Computed values

DFT (PBE) run on CsO in Immm finished: volume = 28.5 A^3/atom; vs experiment: volume 26.11 Å³/atom (diffraction)
DFT (PBEsol) run on zirconium germanate (ZrGeO4) in P-4m2 finished: volume = 10.5 A^3/atom; vs experiment: ZrGeO4 (I41/a): volume 10.41 Å³/atom (diffraction)
DFT (LDA) run on Pb2Sn4S3Se3 in Pm, under uniaxial strain of -1.5% in the [001] direction finished: volume = 24.7 A^3/atom
DFT (PBE) run on orthorhombic tridymite (SiO2) in C2221 finished: volume = 15.7 A^3/atom; vs experiment: volume 15.08 Å³/atom (diffraction)
DFT (LDA) run on Si8Ge7C in F-43m, -1% biaxial strain in the (001) plane finished: volume = 18.8 A^3/atom
DFT (PBE) run on ZrRh in Pm-3m finished: volume = 17.9 A^3/atom; vs experiment: volume 17.89 Å³/atom (diffraction)
DFT (PBEsol) run on α-lithium iodate, under uniaxial strain of +3% in the [0001] direction finished: volume = 13.1 A^3/atom; vs experiment: unstrained LiIO3 (P63): volume 13.44 Å³/atom (diffraction)
DFT (r2SCAN) run on β-MnO2 in P42/mnm finished: volume = 9.2 A^3/atom; vs experiment: volume 9.25 Å³/atom (diffraction)
SevenNet-0 (machine-learned potential) run on CdZnF4 in Cmmm finished: volume = 14.1 A^3/atom
MACE-MPA-0 (machine-learned potential) run on ZrNbMoN3 in P21/m, under uniaxial strain of -1% in the [001] direction (remark: doubtful: it relaxed to a cell whose proportions differ from the given one's by over 8%) finished: volume = 11.1 A^3/atom
DFT (PBE) run on RuCo2NiSi8 in R3m, under uniaxial strain of -3% in the [1-100] direction finished: volume = 13.4 A^3/atom
r²SCAN+rVV10 run on 3R-NbS2 in R3m finished: volume = 19.8 A^3/atom
MACE-MPA-0+D3(BJ) (machine-learned potential) run on Ga4AsPSb2 in P-4m2 finished: volume = 24.8 A^3/atom
DFT (LDA) run on SbBN2 in P-6m2 finished: volume = 11.6 A^3/atom
rigid-ion Morse (force field) run on Zn2SnGeO6 in R3, (0001) in-plane biaxial strain of +2% finished: volume = 10.5 A^3/atom
CHGNet 0.3.0 (machine-learned potential) run on Sb2B3N5 in R3m finished: volume = 10.1 A^3/atom
DFT (r2SCAN) run on NaLiPd6 in C2/m, -2% biaxial strain in the (001) plane finished: volume = 14.8 A^3/atom
AM05 run on K2AuFeH6 in P4/mmm finished: volume = 12.0 A^3/atom
DFT (LDA) run on titanium dioxide (TiO2) in P6422, (0001) in-plane biaxial strain of -3% finished: volume = 18.7 A^3/atom; vs experiment: unstrained TiO2 (P42/mnm): volume 10.41 Å³/atom (diffraction)
PW91 run on monoclinic lithium metaborate, P = 4 GPa finished: volume = 8.5 A^3/atom; vs experiment: LiBO2 (P21/c) at ambient pressure: volume 9.26 Å³/atom (diffraction)
SevenNet-l3i5 (machine-learned potential) run on KLaSn2O6 in P4/mmm finished: volume = 13.8 A^3/atom
DFT (PBE) run on α-scandium finished: volume = 24.6 A^3/atom; vs experiment: volume 24.81 Å³/atom (diffraction)
MACE-MPA-0 (machine-learned potential) run on W5Mo2 in C2/m, (010) in-plane biaxial strain of -0.8% finished: volume = 15.8 A^3/atom
PBE+D3(BJ) run on beta-gallium(II) sulfide in P63/mmc, under uniaxial strain of -1.5% in the [1-100] direction finished: volume = 21.3 A^3/atom; vs experiment: unstrained GaS (P63/mmc): volume 21.57 Å³/atom (diffraction)
PBE+D3(BJ) run on SnMoSe4 in P-3m1, P = 1 GPa finished: volume = 21.6 A^3/atom
PET-MAD-S 1.6 (machine-learned potential) run on TiPtSi2 in Pmn21, (001) in-plane biaxial strain of +1% finished: volume = 15.6 A^3/atom
CHGNet 0.3.0 (machine-learned potential) run on Pb3ZnSe4 in R-3m, P = 6 GPa (remark: doubtful: it relaxed to a cell whose proportions differ from the given one's by over 8%) finished: volume = 24.3 A^3/atom
DFT (LDA) run on niobium tetrabromide (NbBr4) in C2/m, (100) in-plane biaxial strain of +3% finished: volume = 26.8 A^3/atom; vs experiment: unstrained NbBr4 (C2/m): volume 28.93 Å³/atom (298 K, diffraction)
PET-OMat-S (machine-learned potential) run on VTaNb2N4 in P3m1, P3m1 ordered phase, 9% dissimilar pairs finished: volume = 10.5 A^3/atom
DFT (LDA) run on IrCu2Al3 in Cmmm, (001) in-plane biaxial strain of +1.2% finished: volume = 12.8 A^3/atom
GFN1-xTB (tight binding) run on In2AlP3 in P3m1, (11-20) in-plane biaxial strain of -1% finished: volume = 24.3 A^3/atom
SevenNet-l3i5 (machine-learned potential) run on ZnPtO3 in Cmcm, at 6 GPa finished: volume = 10.3 A^3/atom